1. rhombohedral InCuS2(11-20) surface (space group #160), 7.8 Å thin film: r2SCAN ionisation energy 4.93 eV; vs experiment: InCuS2 (I-42d): ionisation energy = 5.05 eV
2. hexagonal Al3Cu2Sc (space group #191), neutral vacancy on the copper sublattice, 36-site supercell: r2SCAN mean outward displacement of first-shell atoms from the defect site -0.085 Å, max. displacement of host atoms 0.100 Å
3. heterogenite (HCoO2) (space group #166): MACE-MPA-0 (machine-learned potential) V/N 8.0 Å³/atom; vs experiment: HCoO2 (P63/mmc): volume = 7.77 Å³/atom (diffraction)
4. β-As2Te3 (space group #166), two-dimensional structure, 3 ML: r²SCAN+D3(BJ) calculated E_g 0.46 eV; vs experiment: bulk As2Te3 (amorphous): optical gap = 0.87 eV
5. orthorhombic GaRhIr5Mo (space group #47): r2SCAN incompressibility 318 GPa
6. hexagonal Cu3Mg3Ca(0001) surface (space group #176), 6.3 Å thin film: SG4 vacuum work function 3.56 eV
7. monoclinic Ga2S3 (space group Cc), Re substituting for Ga (site 2 of 2), 1 in 12: vdW-DF3-opt2 (remark: doubtful) calculated widest band gap in the vicinity of the Fermi level 0.565 eV; vs experiment: undoped Ga2S3 (Cc): band gap = 3.2 eV
8. orthorhombic AlGaMn (space group #38): HSE06 electronic density of states near the Fermi level (within about 0.4 eV) 0.301 states/eV per atom, spin polarization ratio near the Fermi energy -12.17 %, largest atomic spin magnetic moment 3.171 μB